compound & symmetry & case & experiment & method & remark & result \\
\hline
rhombohedral ordered ZnSe$_{0.5}$Te$_{0.5}$ & R3m, no. 160 & ε$_{biax}$ = +1.5% in the (0001) plane & - & Stillinger-Weber (force field) & - & E$_{strained}$ − E$_{unstrained}$ 5.146 meV atom⁻¹; half-trace of the in-plane stress tensor (compression negative) 2.050 GPa \\
trigonal NbSiC$_2$ & P3m1, no. 156 & - & - & MS2 & - & density of electronic states g(E) within roughly 0.4 eV on either side of the Fermi level 0.206 states/eV per atom \\
B2 NiMn & - & - & a = 2.97 Å (β, cubic, powder, precipitate isolated from aged Fe-Ni-Mn martensite, X-ray diffraction) & PBEsol & - & unit-cell parameter a 2.868 Å; ρ 7.998 g/cm3; mean nearest-neighbour distance 2.484 Å; shortest Ni–neighbor distance in the first coordination shell 2.484 Å; maximum distance from Ni to its first-shell neighbors 2.484 Å \\
TaW & Cmmm & +3% uniaxial strain along [010], other dimensions held & - & PBEsol & - & calculated bandgap energy 0.00 eV \\
orthorhombic Zr$_5$HfN$_6$ & Pmmm, no. 47 & - & - & PET-OMat-S (machine-learned potential) & without LO-TO splitting & highest phonon wavenumber at q = 0 (without LO–TO splitting) 498 1/cm \\
orthorhombic Sr$_2$HfPbO$_6$ & Pmm2, no. 25 & - & - & r2SCAN & - & calculated direct gap E$_g$,dir 1.835 eV \\
β-Si$_3$N$_4$ & P6$_3$/m, no. 176 & at 15 gigapascals & Si3N4 (γ, spinel, Fd-3m) at ambient pressure: band gap = 5.05 eV & WC & - & calculated direct gap E$_g$,dir 4.607 eV \\
B2 MgAu & - & ε$_{biax}$ = +3% in the (111) plane & - & r2SCAN & without LO-TO splitting & highest phonon wavenumber at q = 0 (without LO–TO splitting) 213 1/cm \\
delta-NbH$_2$ & - & - & volume = 7.92 Å³/atom (diffraction) & MACE-MPA-0 (machine-learned potential) & - & cell volume per atom 7.9 Å³ per atom \\
rhombohedral ordered Sc$_{0.5}$Al$_{0.5}$N & R-3m, no. 166 & - & - & vdW-DF-cx & doubtful: it includes the strain energy of another functional's geometry & formation energy -1.96 eV atom⁻¹ \\
tetragonal Ba$_2$SrTi$_3$O$_9$ & P4mm, no. 99 & - & - & HSE06 & - & calculated bandgap energy 3.32 eV \\
orthorhombic Li$_2$MnGaF$_7$ & Imma, no. 74 & - & - & r2SCAN & - & maximum atom-resolved spin moment 4.610 Bohr magnetons \\
orthorhombic GeSi$_2$N$_4$ & Imma, no. 74 & uniaxial strain ε = +2.4% along [100] & - & PBEsol & - & cell volume per atom 9.0 Å³ per atom \\
monoclinic ZrBr$_4$ & P2/c, no. 13 & ε$_{biax}$ = +1.5% in the (001) plane & - & PET-OMat-S+D3(BJ) (machine-learned potential) & - & E$_{strained}$ − E$_{unstrained}$ 0.884 meV atom⁻¹; half-trace of the in-plane stress tensor (compression negative) 0.271 GPa \\
La2TiO5 & Pnma & +2.4% uniaxial strain along [100] & - & r²SCANh & - & calculated bandgap energy 4.71 eV \\
Li2TaNbO6 & R3 & +2.4% shear strain between [0001] and [1-100] & - & SevenNet-0 (machine-learned potential) & - & E$_{strained}$ − E$_{unstrained}$ 0.356 meV atom⁻¹; σ$_{shear}$ 0.403 GPa \\